Simulation summary

As measured, Ag (Fm-3m) has a volume of 17.05 Å³/atom (293 K, diffraction). SCC-DFTB (tight binding) predicts that metallic silver (Im-3m) has a volume of 19.3 Å³/atom.
PBE+D3(BJ) gives antifluorite dilithium sulfide (Fm-3m) a lowest optical phonon frequency at Γ (imaginary shown as negative) of 359.9 cm^-1.
In the lab, Ti (P63/mmc) shows a C13 of 69 GPa (hcp), a C33 of 181 GPa (hcp alpha, single crystal, ultrasonic) and a C44 of 46.7 GPa (hexagonal, single crystal, 293 K). GGA-PBEsol gives α-titanium (P6$_{3}$/mmc) a C$_{13}$ of 82.07 GPa, a C$_{33}$ of 197.6 GPa and a C$_{44}$ of 41.54 GPa.
GGA-PBE predicts that IrCuAl$_{2}$ (P4/mmm) has an average DOS within approximately ±0.2 eV of the Fermi level of 0.379 states/eV per atom and a Fermi-surface average of v$_{F}$ of 6.809 10⁵ m/s.
Experiment gives BaS (rock salt, Fm-3m) at ambient pressure a band gap of 3.8 eV (indirect). HSE06@PBE predicts that rock-salt barium monosulfide (under an applied pressure of 1 GPa) has a calculated E$_{g}$ of 2.99 eV.
WC predicts that L12 Ni$_{3}$Sn has an average DOS within approximately ±0.2 eV of the Fermi level of 0.690 states/eV per atom and a Fermi-surface average of v$_{F}$ of 1.487 10⁵ m/s.
GGA-PBEsol predicts that hcp Re (P63/mmc) (-1.2% biaxial strain in the (0001) plane) (remark: doubtful) has a Fermi-surface average of v$_{F}$ of 5.587 10⁵ m/s.
When AgGaS2 (I-42d) is measured, the shear modulus is 19 GPa, the Young's modulus is 52 GPa, the C11 is 87.9 GPa (chalcopyrite, Brillouin scattering), the C12 is 56 GPa (average of published measurements), the C13 is 59.2 GPa (tetragonal, single crystal, 298 K) and the C33 is 75.1 GPa (chalcopyrite). GGA-PBEsol predicts that tetragonal silver gallium disulfide has a Hill shear modulus of 21.90 GPa, an isotropic Young's modulus in the Voigt–Reuss–Hill (VRH) scheme of 59.69 GPa, a C$_{11}$ of 94.11 GPa, a C$_{12}$ of 65.05 GPa, a C$_{13}$ of 62.61 GPa and a C$_{33}$ of 85.49 GPa.
rev-vdW-DF2 predicts that boron nitride (P-6m2) (biaxially strained by +3% in the (0001) plane) has an ε$_{zz}$ (z normal to the (0001) plane) of 0.019 %.
Experiment gives AlP (F-43m) a = 5.451 Å (cubic) and a density of 2.4 g/cm³ (cubic, 300 K). GGA-PBEsol gives zinc-blende AlP (F-43m) a cell length a of 5.468 Å, a ρ of 2.355 g/cm³, a mean distance to the closest neighbouring atom of 2.368 Å and a mean bond length at the Al site for 4-fold coordination of 2.368 Å.
EAM (force field) gives NiPtCu$_{2}$ (I4/mmm) a lowest optical phonon frequency at Γ (imaginary shown as negative) of 148.1 cm^-1.
As measured, unstrained RuO2 (P42/mnm) has a volume of 10.45 Å³/atom (diffraction). GFN1-xTB (tight binding) gives ruthenia (P4$_{2}$/mnm) (+2.25% axial strain in the [110] direction) a volume of 10.7 Å³/atom.
GGA-PBEsol gives LiPtIn$_{2}$ (Fm-3m) a calculated E$_{g}$ of 0.00 eV.
BLYP gives ScAlN2 (R3m) (remark: doubtful: the k-points may have missed a band edge, or a crossing of bands) an average electron effective mass of 1.82 m_0.
r2SCAN meta-GGA predicts that SiGe (P-3m1) has a volume of 21.3 Å³/atom.
GGA-PBE predicts that YScCu$_{2}$ (Fm-3m) has a volume of 19.2 Å³/atom.